Crystal & Space group & System & measured & Method & Remark & Calculated band gap [eV] \\
\hline
AgAuSSe & R3m & (11-20) surface, 4.0 Å film & - & LDA & - & 0.00 \\
TiPtSe₃Te & Pm, #6 & sheet, number of layers: 1 & - & r2SCAN+rVV10 & doubtful: the gap is so narrow that the bands may be crossed or inverted & 0.05 \\
α-cristobalite SiO2 & P41212 & - & SiO2 (phase not stated): band gap 9.0 eV (indirect) & PBE+D3 & - & 6.00 \\
ordered SnS₁.₅Se₀.₅ & Pmc2₁, #26 & sheet, number of layers: 1 & - & HSE03 & - & 1.63 \\
CoGe & Pm-3m & (110) surface, 8.2 Å film & bulk CoGe (P213): band gap 0 eV (metallic, no gap) & AM05 & - & 0.00 \\
ordered Sn₀.₂₅Si₀.₇₅ & Pmn2₁, #31 & (100) slab, 10.1-Å-thick slab passivated with hydrogen & - & HSE06@PBE & - & 1.57 \\
hexagonal HfB₂ & - & (112̄0) slab, d_slab = 10.9 Å & bulk HfB2 (P6/mmm): band gap 0 eV (a metal, no gap) & LDA & - & 0.00 \\
BAlN2 & - & (11-20) film, about 9 Å thick (on the ordered crystal's own axes) & - & PBE0@PBE & - & 4.65 \\
Tl2WCl6 & Fm-3m & (111) surface, 5.8 Å film & - & GGA-PBE & - & 0.00 \\
ordered GaP₀.₂As₀.₈ & R3m, #160 & (112̄0) slab, d_slab = 7.9 Å & bulk GaP0.2As0.8 (alloy, F-43m): band gap 1.62 eV (300 K) & GGA-PBEsol & - & 0.94 \\
ordered MgSn₁.₅Ge₁.₅O₄ & Pm, #6 & - & - & HSE06@PBE & - & 1.38 \\
PtSe₂ & - & sheet & - & HSE & doubtful: the k-points may have missed a band edge, or a crossing of bands & 2.02 \\